Relaxed structures from a DFT study of ZnTe (F-43m) with As on 1.56% of the Te sites (2.8×10²⁰ cm⁻³); periodic array of neutral dopants, at the undoped r2SCAN+rVV10 lattice

They can include metastable forms, forms that only their symmetry keeps from distorting, and reference structures, such as a clean host or a free molecule. Many lattices were held, and may come from another functional.

A doped cell (1 As, 63 Te and 64 Zn atoms), relaxed in r2SCAN on the undoped crystal's lattice:
128
Lattice="0 12.1628 12.1628 12.1628 0 12.1628 12.1628 12.1628 0" pbc="T T T"
Zn 6.081 6.081 -0.001
Zn 9.123 9.123 -0.001
Te 1.52 1.52 1.513
Te 4.56 4.56 1.519
Te 7.602 7.602 1.52
Te 10.643 10.643 1.519
Zn 3.039 0.002 3.036
Zn 0.002 3.039 3.036
Zn 9.123 6.081 3.041
Zn 6.081 9.123 3.041
Te 4.562 1.52 4.56
Te 1.52 4.562 4.56
Te 7.603 4.56 4.562
Te 4.56 7.603 4.562
Te 10.643 7.601 4.562
Te 7.601 10.643 4.562
Te 13.684 10.642 4.56
Te 10.642 13.684 4.56
Zn 6.086 0.002 6.084
Zn 3.042 3.042 6.08
Zn 0.002 6.086 6.084
Zn 6.084 6.084 6.082
Zn 9.12 9.12 6.082
Zn 15.201 9.117 6.084
Zn 12.162 12.162 6.08
Zn 9.117 15.201 6.084
Te 7.609 1.52 7.602
Te 10.669 4.534 7.615
Te 4.562 4.562 7.603
Te 1.52 7.609 7.602
Te 7.602 7.602 7.608
Te 13.683 7.594 7.602
Te 10.642 10.642 7.603
Te 16.725 10.642 7.601
Te 4.534 10.669 7.615
Te 7.594 13.683 7.602
Te 13.683 13.683 7.602
Te 10.642 16.725 7.601
Zn 6.086 3.039 9.12
Zn 3.039 6.086 9.12
Zn 9.138 6.065 9.11
Zn 6.065 9.138 9.11
Zn 12.165 9.117 9.12
Zn 9.117 12.165 9.12
Zn 15.204 12.162 9.123
Zn 12.162 15.204 9.123
Te 10.669 1.534 10.616
Te 13.67 4.534 10.616
Te 7.605 4.561 10.642
Te 4.561 7.605 10.642
Te 10.643 7.598 10.642
Te 16.723 7.601 10.641
Te 7.598 10.643 10.642
Te 13.682 10.642 10.643
Te 19.766 10.643 10.641
Te 1.534 10.669 10.616
Te 4.534 13.67 10.616
Te 10.642 13.682 10.643
Te 16.725 13.684 10.643
Te 7.601 16.723 10.641
Te 13.684 16.725 10.643
Te 10.643 19.766 10.641
Zn 9.138 3.029 12.146
Zn 12.175 6.065 12.146
Zn 3.029 9.138 12.146
Zn 6.065 12.175 12.146
Zn 6.08 6.08 12.162
Zn 9.123 9.123 12.162
Zn 15.203 9.12 12.165
Zn 12.165 12.165 12.168
Zn 18.246 12.163 12.165
Zn 9.12 15.203 12.165
Zn 15.201 15.201 12.168
Zn 12.163 18.246 12.165
Te 10.643 4.561 13.679
Te 7.602 7.602 13.683
Te 13.677 7.602 13.683
Te 4.561 10.643 13.679
Te 10.643 10.643 13.687
Te 16.723 10.643 13.684
Te 7.602 13.677 13.683
Te 13.683 13.683 13.691
Te 19.765 13.689 13.683
Te 10.643 16.723 13.684
Te 16.724 16.724 13.687
Te 13.689 19.765 13.683
Zn 9.123 6.08 15.204
Zn 15.203 6.084 15.201
Zn 6.08 9.123 15.204
Zn 12.175 9.138 15.22
Zn 9.138 12.175 15.22
Zn 15.206 12.16 15.223
Zn 21.283 12.163 15.201
Zn 6.084 15.203 15.201
Zn 12.16 15.206 15.223
Zn 18.228 15.192 15.22
Zn 15.192 18.228 15.22
Zn 12.163 21.283 15.201
Te 10.643 7.605 16.724
Te 7.605 10.643 16.724
Te 19.761 16.724 16.724
Te 16.724 19.761 16.724
Te 13.67 10.669 16.751
Te 10.669 13.67 16.751
Te 16.697 13.696 16.751
Te 13.696 16.697 16.751
Zn 15.206 9.142 18.241
Zn 18.224 12.16 18.241
Zn 9.142 15.206 18.241
Zn 12.16 18.224 18.241
Zn 9.138 9.138 18.256
Zn 18.228 18.228 18.256
Zn 12.299 12.299 18.38
Zn 15.067 15.067 18.38
Te 10.669 10.669 19.751
As 13.683 13.683 19.765
Te 16.697 16.697 19.751
Te 19.765 19.765 19.758
Zn 15.067 12.299 21.149
Zn 12.299 15.067 21.149
Zn 12.16 9.142 21.288
Zn 9.142 12.16 21.288
Zn 18.224 15.206 21.288
Zn 15.206 18.224 21.288
Zn 21.283 18.246 21.284
Zn 18.246 21.283 21.284
Zn 12.16 12.16 24.306
Zn 15.206 15.206 24.306
